{"formula": "Al2Ga3InN6", "sg": "P3m1", "case": "point defect C_{N} (next to 4 Al), site fraction 1/18", "xc": "PBE", "unit-cell edge length a [Å]": 3.261, "c-axis lattice parameter [Å]": 15.86, "mean distance between the dopant and its 4 nearest neighbours [Å]": 2.001, "change in cell volume per atom [%]": 0.951}
{"formula": "PtS4Sn", "sg": "P2/m", "xc": "PBE+D3(BJ)", "unit-cell edge length a [Å]": 5.299, "length of lattice vector b [Å]": 3.632, "c-axis lattice parameter [Å]": 6.257, "crystal density [g/cm3]": 6.096, "average nearest-neighbour interatomic distance [Å]": 2.430, "conventional-cell β [deg]": 90.78}
{"formula": "tetragonal As2BaNi2", "sg": "I4/mmm", "xc": "PBEsol", "unit-cell edge length a [Å]": 4.067, "c-axis lattice parameter [Å]": 11.67, "crystal density [g/cm3]": 6.960, "average nearest-neighbour interatomic distance [Å]": 2.542, "closest atom–atom distance [Å]": 2.332, "experiment": "a = 4.112, c = 11.54 Å"}
{"formula": "ordered BaHf0.5Zr0.5O3", "sg": "P4/mmm", "case": "point defect Sn_{Hf}, site fraction 1/4", "xc": "r2SCAN", "unit-cell edge length a [Å]": 4.182, "c-axis lattice parameter [Å]": 8.360, "mean distance between the dopant and its 6 nearest neighbours [Å]": 2.085, "change in cell volume per atom [%]": -0.260}
{"formula": "B2NiTa", "case": "(001)-cut slab, slab thickness of about 8 Å", "xc": "PBEsol", "unit-cell edge length a [Å]": 3.101, "length of lattice vector b [Å]": 5.975, "average nearest-neighbour interatomic distance [Å]": 1.976, "thickness t measured between outermost atomic centres [Å]": 6.732}
{"formula": "ordered Sn0.4Ge0.2Si0.4", "sg": "Imm2", "case": "point defect As_{Si} (site 3 of 4), x_As = 25%", "xc": "r2SCAN", "remark": "doubtful: the k-mesh, or the interpolation on it, may be too coarse", "unit-cell edge length a [Å]": 4.372, "length of lattice vector b [Å]": 4.225, "c-axis lattice parameter [Å]": 28.89, "mean distance between the dopant and its 4 nearest neighbours [Å]": 2.481}
{"formula": "Ba2FeO6Ta", "sg": "P4/mmm", "case": "point defect H_{O} (next to 2 Fe), x_H = 4.17%", "xc": "LDA", "unit-cell edge length a [Å]": 3.968, "c-axis lattice parameter [Å]": 7.981, "mean distance between the dopant and its 2 nearest neighbours [Å]": 2.051, "change in cell volume per atom [%]": -0.051}
{"formula": "CNNbZr", "sg": "R3m", "case": "point defect B_{C}, x_B = 25%", "xc": "PBEsol", "unit-cell edge length a [Å]": 3.197, "c-axis lattice parameter [Å]": 15.74, "mean distance between the dopant and its 6 nearest neighbours [Å]": 2.268, "change in cell volume per atom [%]": 1.191}